DFT results

With an optimally tuned hybrid with spin-orbit coupling, we obtain for hexagonal Br₃La [P6₃/m, hexagonal] (geometry from r2SCAN plus rVV10 nonlocal correlation) a theoretical electronic band gap of 5.64 eV. In the lab, it shows an optical gap of 5.4 eV (10 K, synchrotron luminescence excitation spectra).

With r2SCAN, Reuss's bound, as under hydrostatic pressure, we obtain for YBCO (Ba2YCu3O7) a B_0 of 121 GPa. As measured, it has a bulk modulus of 72.5 GPa (200 K, bulk YBCO with microcracks).

With LAK, we obtain for wittichenite BiCu₃S₃ a theoretical minimum direct band gap of 1.05 eV. Measurements on BiCu3S3 (P212121) find a smallest direct gap of 1.18 eV (film, 80 K, optical absorption onset).

With LDA, we obtain for sylvanite (AgAuTe₄) an elastic stiffness coefficient c33 of 111 GPa, an elastic stiffness coefficient c44 of 21.0 GPa and an elastic stiffness coefficient c66 of 42.2 GPa.

With revPBE+D3, we obtain for Cs₂HgSe₈Sn₃ [P2₁2₁2₁, orthorhombic] a mean atomic volume of 32.7 Å³ per atom. Experiment gives Cs2HgSe8Sn3 (P212121) a volume of 33.20 Å³/atom (293 K, diffraction).

With HSE06, we obtain for GdC2 [I4/mmm] (remark: in its own antiferromagnetic order) a total magnetic moment per atom of 0.00 μB/atom.

With optB88-vdW, we obtain for KS₈Sb₅ [Pc, monoclinic] a heat of formation of -0.47 eV/atom.

With optB86b-vdW, we obtain for Ba₄O₁₀Ru₃ [Cmce, orthorhombic] a spin moment at the Ru site of 0.73 μB. Experimentally, it has an ordered moment of 1 μB (for Ru, roughly, the largest, on the Ru at the trimers' ends).

Calculations on ILi [Fm-3m, cubic] with HSEsol yield a mean atomic volume of 26.0 Å³ per atom. As measured, it has a volume of 27.00 Å³/atom (diffraction).

With G0W0 from r2SCAN, we obtain for BiO₁₂P₃Pb₃ [Cc, monoclinic] (r²SCAN-relaxed geometry) a theoretical minimum direct band gap of 6.07 eV.

Calculations on RhPb [P6/mmm] with r2SCAN yield a mean atomic volume of 21.1 Å³ per atom. Experiment gives it a volume of 20.61 Å³/atom (diffraction).

Calculations on KF [Fm-3m] (on the r2SCAN structure) with QSGW with the vertex yield a theoretical minimum direct band gap of 11.92 eV. When it is measured, the band gap is 10.7 eV (rocksalt).

With BEEF-vdW, we obtain for RbOs2O6 [Fd-3m] a mean atomic volume of 14.9 Å³ per atom. In experiments on it, the volume is 14.37 Å³/atom (300 K, diffraction).

Calculations on alpha-C₂SiTi₃ with revPBE yield an isotropic shear modulus of 135 GPa, a polycrystalline elastic modulus E of 324 GPa, an isotropic Poisson's ratio of 0.196, an elastic stiffness coefficient c11 of 352 GPa, an elastic stiffness coefficient c12 of 86.0 GPa and an elastic stiffness coefficient c13 of 95.6 GPa. Experimentally, it has a shear modulus of 144 GPa (polycrystal, 298 K, resonant ultrasound spectroscopy), a Young's modulus of 339 GPa and a Poisson's ratio of 0.2.

Calculations on α-CdO₄S with HSE06+D3 yield a theoretical electronic band gap of 5.39 eV.

With AM05, we obtain for PdSn2 [I41/acd] a heat of formation of -0.43 eV/atom. Experiment gives it a formation enthalpy of -150 kJ/mol, or -0.518 eV per atom (at 300 K, by direct drop calorimetry).